Simulation summary

Q: What does r2SCAN+rVV10 give for Mn$_4$AlGeC$_2$ (space group P$\bar{6}$m2)?
A: The theoretical density is 6.43 g/cm^3, the energy relative to the most stable decomposition products is 49 meV per atom, the atomisation energy per atom is 4.78 eV/atom and the density of states at the Fermi level is 0.44 per eV per atom.

In experiments on TlInTe2 (I4/mcm), the volume is 32.38 Å³/atom (diffraction).
Task: estimate the r²SCAN result for TlSe-type thallium indium telluride.
Answer: volume 32.8 Å³ per atom

Task: estimate the r²SCAN result for Ta$_6$S (space group P$\bar{1}$).
Answer: elastic shear modulus 80 GPa and elastic modulus (E) 212 GPa

Task: estimate the r²SCAN result for the ($\bar{1}$11) surface of Nb$_{48}$BeSi$_{15}$ (space group P1).
Answer: surface energy γ 2.51 J m-2

Task: estimate the r²SCAN result for Rb$_3$TaO$_4$ (space group I$\bar{4}$2m).
Answer: volume 22.6 Å³ per atom

Task: estimate the r2SCAN+rVV10 result for Sc$_8$C$_3$N (space group R$\bar{3}$m).
Answer: B$_0$ 96 GPa

Q: What does GGA-PBEsol give for the (10$\bar{1}$2) surface of ZrTi$_3$ (space group P6$_3$/mmc) (remark: perhaps lowered by a distortion)?
A: The surface energy γ is 2.03 J m-2.

Q: What does r2SCAN+rVV10 give for VRe$_2$O$_9$ (space group Cmc2$_1$)?
A: The theoretical density is 5.29 g/cm^3, the energy relative to the most stable decomposition products is 15 meV per atom and the atomisation energy per atom is 5.81 eV/atom.